| compound | space group | system | theory | remark | highest-frequency Γ mode without LO–TO splitting [1/cm] | measured |
|---|---|---|---|---|---|---|
| beta-sodium disulfide | P63/mmc | - | DFT (PBE) | without LO-TO splitting | 433 | highest zone-centre phonon = 450 cm⁻¹ (powder, Raman) |
| GaSbSe2Te | - | atomically thin sheet | DFT-LDA | without LO-TO splitting | 221 | - |